DFT results

- Co6Ga5Ge [Cmmm, no. 65], (010) facet, 18.1 Å thin film: DFT (r2SCAN) magnetic moment 0.3 μB/atom
- V3CrAl5 [Imm2, no. 44]: vdW-DF2 (remark: doubtful: the cell isn't fully relaxed) magnetic moment 0.1 μB/atom
- FeCuO3 [R-3, no. 148], (0001) facet, 4.5 Å thin film: PBEsol+SOC (remark: not the ground state) magnetic moment 0.6 μB/atom
- K2VCl3F [Immm, no. 71], (010) facet, 7.3 Å thin film: DFT (r2SCAN) (remark: not the ground state) magnetic moment 0.4 μB/atom
- Co6AlAgCu6 [Pm, no. 6]: DFT (r2SCAN) magnetic moment 0.8 μB/atom
- Rb3CrH6 [Fm-3m, no. 225]: DFT (PBEsol) magnetic moment 0.3 μB/atom
- CoNiCuAl [F-43m], (110) surface, 4.0 Å film: DFT (PBEsol) magnetic moment 0.3 μB/atom
- NiTi2O5 [Cmcm, no. 63], (001) facet, 9.8 Å thin film: hybrid DFT (HSE06) magnetic moment 0.2 μB/atom
- ytterbium orthovanadate [I41/amd, no. 141], (110) facet, 7.4 Å thin film: DFT (PBEsol) magnetic moment 0.2 μB/atom
- WCrO4 [Cmmm, no. 65], (010) facet, 13.4 Å thin film: hybrid DFT (HSE06) (remark: not the ground state) magnetic moment 0.6 μB/atom
- Cs2LiCrBr6 [P-3m1, no. 164], (11-20) facet, 11.2 Å thin film: DFT (r2SCAN) magnetic moment 0.3 μB/atom
- hexagonal UPt3: DFT (r2SCAN) magnetic moment 0.5 μB/atom
- Co6Pd3PtNi6 [Fmm2, no. 42]: DFT (PBEsol) magnetic moment 1.0 μB/atom
- CsVSe2 [C2/c, no. 15], (001) facet, 10.6 Å thin film: DFT (PBEsol) magnetic moment 0.4 μB/atom
- FePt3Ni3 [R3m, no. 160]: DFT (PBEsol) magnetic moment 0.8 μB/atom
- TbZrSb [I4/mmm]: DFT (r2SCAN) magnetic moment 2.2 μB/atom
- neptunium monoselenide [Fm-3m, no. 225]: DFT (LDA) magnetic moment 2.0 μB/atom
- V2Ga, film with its surfaces parallel to the (110) planes, ≈11 Å thick, Ga → Sn substitution at the outermost Ga sites: DFT (PBEsol) magnetic moment 0.2 μB/atom
- NpPd2Si2 [I4/mmm, no. 139]: PBEsol+SOC (remark: not the ground state) magnetic moment 0.6 μB/atom
- VAl12 [Im-3], (001) surface, 3.8 Å film: hybrid DFT (HSE06) magnetic moment 0.3 μB/atom
- L10 CoPt: SCAN magnetic moment 1.2 μB/atom [experimental value: net moment = 1.2 μB/atom]
- Fe3Al2Si [P63/mmc, no. 194], (10-10) facet, 12.4 Å thin film: hybrid DFT (HSE06) magnetic moment 1.2 μB/atom
- Ru2CoNi3 [P3m1, no. 156]: DFT (r2SCAN) magnetic moment 0.7 μB/atom
- HfMnIrRh [F-43m, no. 216]: DFT (r2SCAN) magnetic moment 1.2 μB/atom